Simulation summary

wurtzite ZnSe [#186], uniaxial [1-100] strain of -0.75% / Stillinger-Weber (force field) / volume: 22.7 Å³ per atom [lab value: unstrained ZnSe (P63mc): volume = 22.39 Å³/atom (diffraction)]
Nb2Co2In [P4/mbm] / DFT (r2SCAN) / volume: 15.2 Å³ per atom
AgSbSe [Pnma], +1.6% uniaxial strain along [001] / DFT (r2SCAN) / volume: 29.6 Å³ per atom
ordered SrPt2Ga1.5Al0.5 [#115], uniaxial [001] strain of +2% / DFT (PBEsol) / volume: 19.2 Å³ per atom